Simulation summary

| Compound | Space group | Case | lab value | Method | Remark | Net magnetic moment [μB per atom] |
|---|---|---|---|---|---|---|
| Co4Zr4Ge7 | I4/mmm, No. 139 | - | - | GGA-PBE | - | 0.00 |
| Rh2Co4Ni | Imm2, No. 44 | - | - | optB86b-vdW | - | 1.11 |
| Mn3Fe3Ge2 | P-6m2, No. 187 | - | - | GGA-PBE | - | 1.31 |
| Pt7FeNi8 | Fmmm | - | - | r2SCAN+rVV10 | - | 0.79 |
| CrFe2Al | Fm-3m, No. 225 | - | saturation moment per atom 0.3952 μB (2 K, SQUID) | GGA-PBEsol | - | 0.23 |
| Sr2MnFeO6 | P4/mmm, No. 123 | biaxial ε∥ = +1.5%, (001) plane | - | GGA-PBEsol | - | 0.66 |
| Ge2MnSe4 | - | atomically thin sheet | - | GGA-PBEsol | - | 0.43 |
| Cr3AgN | P-4m2, No. 115 | - | - | HSE03 | - | 0.00 |
| Zr2CoP2 | P63/mmc | - | - | GGA-PBE | - | 0.00 |
| CoNi2Al | R3m, No. 160 | - | - | GGA-PBE | doubtful | 0.50 |
| Fe3Pt2 | P4/mmm | - | - | WC | - | 1.83 |
| CrFeCl4 | Cm | - | - | vdW-DF2 | - | 1.32 |